Simulation summary

- Zr3Co3GeSi2 in P-62m: DFT (PBE) calculated band gap 0.0 eV
- ReSTe in R3m, at 1.5 GPa: DFT (PBEsol) electronic density of states near the Fermi level (within about 0.2 eV) 0.715 states/eV per atom, mean carrier speed at the Fermi energy 3.391 10⁵ m/s
- Be3ZnSSe3 in R3m: DFT-LDA harmonic mean of the directional hole effective masses 0.389 mₑ
- lanthanum diiodide (LaI2), freestanding sheet, isotropic in-plane strain of +0.8%: PBE+D3 work function Φ 3.8 eV
- Y2Sc3Al2N7 in R3m, (0001)-plane biaxial strain: -0.5%: DFT (PBEsol) lattice parameter a 3.155 Å, c-axis lattice parameter 54.37 Å, density 4.939 g cm⁻³, average nearest-neighbor distance 2.213 Å, smallest first-neighbour distance of yttrium 2.334 Å, distance from yttrium to the furthest atom in its first coordination sphere 2.339 Å
- Zn2GaAl3O8 in R-3m: DFT-LDA calculated direct gap E_g,dir 3.586 eV
- α-aluminum: DFT (PBE) cell volume per atom 16 Å³ per atom [measured: volume = 16.41 Å³/atom (diffraction)]
- Al2PSb in R3m, at 2 GPa: DFT (PBEsol) elastic constant C33 141.3 GPa, elastic constant C44 30.13 GPa
- RuMoN2 in R-3m: r2SCAN+rVV10 electronic density of states near the Fermi level (within about 0.2 eV) 0.723 states/eV per atom, mean carrier speed at the Fermi energy 4.437 10⁵ m/s
- zincblende indium phosphide: HSE06@PBE calculated direct gap E_g,dir 1.334 eV [measured: band gap = 1.29 eV (298 K)]
- Ti2SiGe in Pmmm, under 15 GPa: DFT (PBE) electronic density of states near the Fermi level (within about 0.2 eV) 0.534 states/eV per atom
- strontium digallide (SrGa2) in P6/mmm: PW91 bulk modulus K 40 GPa
- Pb2HfTiO6 in P4mm, at 20 GPa: PET-OMat-S (machine-learned potential) cell volume per atom 12 Å³ per atom
- hexagonal tungsten disilicide in P6222, (0001)-plane biaxial strain: -2.4%: DFT (PBE) calculated direct gap E_g,dir 0.664 eV
- NiSe, sheet: PBE+SOC work function Φ 4.5 eV
- W2CoB2 in Immm, under uniaxial strain of +1% in the [100] direction: DFT (PBEsol) distance from boron to the furthest atom in its first coordination sphere 2.072 Å, average Poisson strain -0.297 %